Simulation summary

| formula | symmetry | method | remark | V/N [Å^3/atom] | experiment |
|---|---|---|---|---|---|
| Li2PbGeS4 | I-42m | r2SCAN0 | - | 20.7 | - |
| β-UO3 | P21 | r2SCAN+D4 | - | 15.2 | UO3 (Pm-3m): volume 17.82 Å³/atom (diffraction) |
| B2 ZrRu | Pm-3m | PET-OMat (a learned potential that was trained on PBE), at its own relaxed structure and not DFT's | - | 17.5 | volume 17.16 Å³/atom (diffraction) |
| NaAsS2 | P21/c, #14 | r2SCAN-L | - | 23.4 | volume 23.13 Å³/atom (diffraction) |
| chalcopyrite cadmium germanium arsenide | I-42d, #122 | BEEF-vdW | - | 26.9 | - |
| VAu2 | Cmcm, #63 | MACE-MPA-0 (a learned potential that was trained on PBE), at its own relaxed structure and not DFT's | in space group I4/mmm | 16.7 | volume 15.93 Å³/atom (diffraction) |
| titanium tetrabromide | Pa-3, #205 | r2SCAN | - | 38.9 | volume 35.67 Å³/atom (diffraction) |
| B20 osmium monosilicide | - | optB88-vdW | - | 14.0 | volume 13.22 Å³/atom (diffraction) |
| B20 manganese monosilicide | P213, #198 | rev-vdW-DF2 | - | 11.4 | volume 11.82 Å³/atom (diffraction) |
| GdRh | Pm-3m | rev-vdW-DF2 | - | 20.3 | volume 20.27 Å³/atom (diffraction) |
| GdCd4O(BO3)3 | Cm | r2SCAN+D3 | - | 11.9 | volume 12.04 Å³/atom (293 K, diffraction) |
| pentaniobium trisilicide | I4/mcm, #140 | MS2 | - | 16.0 | volume 16.03 Å³/atom (diffraction) |
| defect chalcopyrite cadmium indium telluride | I-4, #82 | AM05 | - | 35.5 | volume 34.10 Å³/atom (diffraction) |
| hcp thulium | P63/mmc, #194 | revPBE | - | 31.3 | volume 30.10 Å³/atom (diffraction) |
| MgCu2 | Fd-3m, #227 | AM05 | - | 14.0 | volume 14.42 Å³/atom (diffraction) |
| triiron phosphide | I-4, #82 | AM05 | - | 10.6 | - |